Relaxed structures from a DFT study of Bi on Zr's site in PbZrO3 (Pbam)

They can include metastable forms and reference structures, such as a clean host or a free molecule. Learned potentials proposed many of the starting structures, and made any amorphous part.

A periodic cell (BiO48Pb16Zr15, charge -2, atomic moments summing to 0.7 μB), relaxed in r2SCAN with forces of up to 0.16 eV/Å left:
80
Lattice="-5.9157 0 8.2202 5.9157 0 8.2202 0 11.8259 0" pbc="T T T"
O -0.117 8.944 1.739
Bi 1.155 4.489 1.901
O 0.353 2.352 1.993
Zr -1.465 7.461 2.106
Zr 1.496 10.347 2.091
O -0.172 11.612 2.39
O -0.026 6.229 2.793
Pb 1.217 1.549 4.025
O -1.359 1.694 4.123
Pb -1.769 4.526 4.082
Pb 1.654 7.317 4.092
O -1.746 7.94 4.148
O 1.342 10.042 4.132
O 1.671 3.952 4.181
Pb -1.218 10.503 4.171
O -2.896 5.909 5.644
O 2.93 5.949 5.817
O -0.011 5.916 5.945
O -0.041 11.759 5.928
Zr -1.421 7.398 6.146
O -2.943 11.797 6.085
O 3.035 11.761 6.087
Zr -1.527 1.49 6.165
Zr 4.385 1.497 6.16
Zr 1.448 4.439 6.173
Zr -4.402 10.375 6.172
Zr 1.555 10.371 6.162
O 0.133 2.843 6.42
O 3.004 2.94 6.443
O -2.808 3.063 6.387
O -3.189 8.706 6.443
O 2.824 8.768 6.495
O -0.124 8.946 6.456
O -3.913 4.959 8.033
O -1.173 1.14 8.239
O 4.757 1.118 8.223
Pb -4.68 1.409 8.185
Pb 1.259 1.547 8.163
Pb -1.683 4.413 8.175
Pb 4.29 4.465 8.18
O 1.697 4.766 8.231
O -1.764 7.067 8.206
Pb 1.755 7.445 8.177
Pb -4.164 7.472 8.228
Pb -1.183 10.33 8.155
Pb 4.672 10.311 8.242
O -4.738 10.741 8.229
O 1.193 10.712 8.236
O 4.188 7.019 8.263
O 3.211 3.116 10.009
O -2.561 3.184 10.04
O -3.088 8.81 10.039
O 2.77 8.782 10.007
O -0.163 9.017 10.001
O 0.301 2.733 10.12
Zr -1.536 1.441 10.259
Zr 4.37 1.444 10.268
Zr 1.444 4.452 10.254
Zr -1.416 7.406 10.286
Zr 1.492 10.36 10.277
O -3.098 0.123 10.37
O -0.039 5.87 10.397
O 2.868 0.043 10.464
O 2.966 5.919 10.672
O -2.972 6.081 10.746
O -0.051 11.792 10.678
Pb -1.905 4.419 12.1
Pb 1.158 1.478 12.216
O -1.362 1.812 12.328
O 1.639 4.07 12.308
O -1.427 7.801 12.348
O 1.311 9.976 12.348
Pb 1.758 7.388 12.384
Pb -1.162 10.332 12.412
O 0.035 0.026 14.037
Zr 1.429 4.436 14.337
O 0.09 6.003 14.305
Zr -1.436 7.369 14.362
O 0.1 2.922 14.677
O -0.21 9.044 14.663

A periodic cell (BiO48Pb16Zr15, charge -3), relaxed in r2SCAN with forces of up to 0.17 eV/Å left:
80
Lattice="-5.9157 0 8.2202 5.9157 0 8.2202 0 11.8259 0" pbc="T T T"
O 0.32 2.37 1.823
O -0.396 9.256 1.882
O 0.461 6.762 1.979
Zr -1.444 7.417 2.061
Bi 0.969 4.497 2.209
O -0.024 11.765 2.591
Pb -1.655 4.34 3.94
Pb 1.773 7.44 3.863
Pb 1.198 1.381 3.982
Pb -1.251 10.334 4.03
O -1.276 1.812 4.139
O -1.509 7.729 4.108
O 1.301 9.95 4.127
O 1.773 4.045 4.25
O -3.031 6.063 5.795
O 0.009 11.812 5.872
O -2.939 0.015 6.033
O 2.987 11.778 6.011
O 3.057 5.841 6.084
O 0.021 5.915 6.098
Zr -1.433 7.369 6.146
Zr 1.531 10.337 6.133
Zr 4.377 1.431 6.166
Zr -1.523 1.471 6.161
Zr 1.39 4.424 6.211
Zr -4.355 10.347 6.153
O -2.988 8.889 6.265
O 2.844 8.767 6.417
O 0.119 2.85 6.498
O 3.089 2.996 6.488
O -0.096 8.943 6.489
O -2.92 2.952 6.601
Pb 4.216 4.47 7.912
Pb -4.65 1.473 8.086
O -4.071 4.961 8.09
Pb -4.286 7.269 8.139
Pb 1.775 7.364 8.085
Pb -1.221 10.247 8.112
O 4.654 1.043 8.227
O -1.175 1.066 8.233
Pb 1.198 1.528 8.203
O 1.82 4.731 8.244
O -1.78 7.207 8.218
O 4.202 7.167 8.239
Pb 4.609 10.271 8.155
O -4.727 10.645 8.223
O 1.204 10.678 8.225
Pb -1.874 4.387 8.356
O 0.238 2.793 10.002
O -2.568 3.083 10.137
O 2.732 8.713 10.065
O -0.266 9.143 10.099
O 3.155 3.062 10.221
O 0.112 6.004 10.244
Zr -1.381 7.369 10.232
Zr -1.522 1.388 10.264
Zr 4.392 1.435 10.256
Zr 1.454 4.42 10.276
O -3.18 8.739 10.25
Zr -4.448 10.338 10.254
Zr 1.531 10.328 10.256
O -3.03 0.018 10.437
O 3.02 11.728 10.496
O 0.095 0.067 10.655
O 2.993 5.92 10.683
O -2.773 5.978 10.737
Pb -1.82 4.331 12.14
Pb 1.151 1.436 12.27
O -1.29 1.78 12.343
O 1.206 4.266 12.31
Pb 1.765 7.258 12.314
O -1.419 7.772 12.344
O 1.273 10.04 12.332
Pb -1.141 10.193 12.283
O 0.111 0.129 14.083
Zr 1.496 4.414 14.329
Zr -1.402 7.368 14.346
O 0.041 5.958 14.414
O -0.181 9.064 14.582
O 0.069 2.946 14.763
